Computed values

Within r²SCAN, NiGe in P2_13 is found to have a volume of 12.7 Å³ per atom. Experiment gives NiGe (Pnma) a volume of 13.40 Å³/atom (diffraction).
Ba24ZnV7O40 in I-4m2 was studied in r2SCAN+U, where its volume equals 17.5 Å³ per atom.
Pd6B in C2/c was studied in r²SCAN, where its volume equals 14.0 Å³ per atom.
Within r2SCANh, Ga24TiSi5O48 in P2/m is found to have a volume of 10.5 Å³ per atom.